Calculated properties

At the DFT (r2SCAN) level, Ce3N6V2 (space group #139) shows a volume of 12.9 Å³/atom.

In the lab, CrFeO3 (alloy, R-3c) shows a band gap of 1.67 eV (diffuse reflectance at room temperature). According to PBEsol+DMFT at 600 K, paramagnetic, CrFeO3 (space group #148) (double counting: following, kelvin: 600) has a calculated paramagnetic-phase band gap from dynamical mean-field theory of 2.3 eV, a largest screened local moment along one axis from paramagnetic DMFT of 4.7 Bohr magnetons and a largest instantaneous local magnetic moment along one axis from DMFT of 4.76 Bohr magnetons.

Experimentally, Ag2Se (P212121) has a density of 8 g/cm³. At the DFT (r2SCAN) level, Ag2Se (space group #63) (non-spin-polarized) shows a crystallographic density D_x of 7.13 g cm⁻³.

According to DFT (r2SCAN), As2FeMn (space group #11) (non-spin-polarized) has a crystallographic density D_x of 8.27 g cm⁻³, an atomisation energy per atom of 3.34 eV per atom and a density of states at the Fermi level of 1.182 per eV per atom.

At the DFT (r2SCAN) level, O2SrZn (space group #62) shows a bulk modulus B of 104 GPa.

At the DFT (r2SCAN) level, Co3Ni3W2 (space group #194) shows a bulk modulus B of 283 GPa.

According to r2SCAN0, GeO6Si2 (space group #5) has a magnetic moment per atom of 0.00 μB/atom.

According to DFT (PBE), Mn3O12W2 (space group #147) has a heat of formation of -1.77 eV per atom.

Experiment gives RhP2 (P21/c) an optical gap of 1.0 eV (powder, 298 K, approximate, diffuse reflectance). According to hybrid DFT (HSE06), arsenopyrite-type RhP2 (space group P21/c) has a calculated band gap of 0.87 eV.

According to DFT (r2SCAN), BaI2S6V3 (space group #150) (remark: the magnetic order is undecided) has a magnetic moment per atom of 0.25 μB/atom.

Experimentally, V2O5 (Pmmn) has a band gap of 2.1 eV. According to r2SCAN+rVV10, V2O5 (space group Cmcm) has a calculated band gap of 2.49 eV.

According to hybrid DFT (HSE06), Cr2F6K (space group #14) has a maximum local magnetic moment of 3.11 Bohr magnetons, a saturation magnetic polarisation J_s of 0.00 T and an energy of the lowest non-ferromagnetic order relative to the ferromagnetic state of -4 meV per magnetic atom.

As measured, NaMnPO4 (Pnma) has a volume of 11.46 Å³/atom (diffraction). According to DFT (r2SCAN), maricite NaMnPO4 (space group Pnma) has a volume of 11.8 Å³/atom.

At the DFT (PBE) level, F5Rb2Sb (space group #63) shows a magnetic moment per atom of 0.00 μB/atom.

At the DFT (PBE) level, Nd3Tl5 (space group Cmcm) (remark: 4f moments left out) shows a magnetic moment per atom of 0.00 μB/atom.

At the r2SCAN+U level, Bi2O6W (space group #41) shows a magnetic moment per atom of 0.00 μB/atom.

According to r2SCAN+rVV10, BrCuO2Sr (space group #63) has a crystallographic density D_x of 4.64 g cm⁻³ and an atomisation energy per atom of 4.47 eV per atom.

According to DFT (r2SCAN), CFe4Ni4 (space group #139) has a heat of formation of 0.05 eV per atom.

According to DFT (r2SCAN), Cs2In3 (space group I4/mmm) has a shear modulus G of 12 GPa and a Young's modulus of 30 GPa.

According to DFT (r2SCAN), NiP2 (space group #139) has a magnetic moment per atom of 0.00 μB/atom.

According to r2SCAN+U, Ba2La2NiO12Te2 (space group #148) has a maximum local magnetic moment of 1.71 Bohr magnetons, a saturation magnetic polarisation J_s of 0.00 T and an energy of the lowest non-ferromagnetic order relative to the ferromagnetic state of -7 meV per magnetic atom.

At the DFT (r2SCAN) level, BiBr6Cs2Tl (space group #12) shows a magnetic moment per atom of 0.00 μB/atom.

According to r2SCAN+U, MnF2·H2O (space group #38) has a heat of formation of -2.02 eV per atom.

At the DFT (r2SCAN) level, (AsClF2)(AsCl2F) (space group P1) shows a magnetic moment per atom of 0.00 μB/atom.

According to DFT (r2SCAN), CoCsO2 (space group #15) has a crystallographic density D_x of 4.87 g cm⁻³, an E_compound − E_competing phases of -15 meV/atom and an atomisation energy per atom of 4.23 eV per atom.

At the r2SCAN+rVV10 level, Rb3Sb2 (space group P4/mbm) shows a magnetic moment per atom of 0.20 μB/atom.

Measurements on La2NiO4 (Cmce) find a Néel temperature of 327 K (orthorhombic Bmab, oxygen excess near zero, sample dependent). According to r2SCAN+U fit to orders, Monte Carlo, La2NiO4 (space group Cmce) has a Néel point from a spin-model fit to magnetic orders of 173 K.

When ZrFe4Si2 (P42/mnm) is measured, the density is 6.63 g/cm³. According to DFT (r2SCAN), ZrFe4Si2 (space group Cmmm) has a crystallographic density D_x of 6.46 g cm⁻³, an E_compound − E_competing phases of 79 meV/atom, an atomisation energy per atom of 5.15 eV per atom and a density of states at the Fermi level of 0.44 per eV per atom.

Experiment gives CaMn2O4 (marokite, Pbcm) a density of 4.64 g/cm³ (measured specific gravity). At the hybrid DFT (HSE06) level, CaMn2O4 (space group #70) shows a calculated minimum direct band gap of 3.72 eV and a crystallographic density D_x of 4.28 g cm⁻³.

At the hybrid DFT (HSE06) level, Cu2I3Rb (space group #63) shows a calculated minimum direct band gap of 3.51 eV.

At the DFT (r2SCAN) level, AlCo7 (space group #187) shows a magnetic moment per atom of 1.45 μB/atom.

According to r2SCAN+rVV10, Cu2NaO4Rb (space group #59) has a calculated band gap of 1.08 eV.